| Compound | Symmetry | System | Theory | Result | expt. |
|---|---|---|---|---|---|
| FeZn3O4 | #31 | - | PBE+U | formation energy per atom -1.69 eV per atom | - |
| cinnabar HgTe | - | - | PET-MAD-S 1.6+D3(BJ) (machine-learned potential) | volume 31.6 Å3/atom | HgTe (F-43m): volume = 33.50 Å³/atom (diffraction) |
| GaAlNAs | #8 | Cm order with 50% unlike pairs | DFT-PBEsol | density of states within about 0.4 eV of the Fermi energy 0.061 states/eV per atom; relative energy vs. Pm ordering 0.361 meV atom⁻¹ | - |
| InSbSe2Te | - | 2D form | DFT-HSE06 | calculated energy band gap 1.04 eV | - |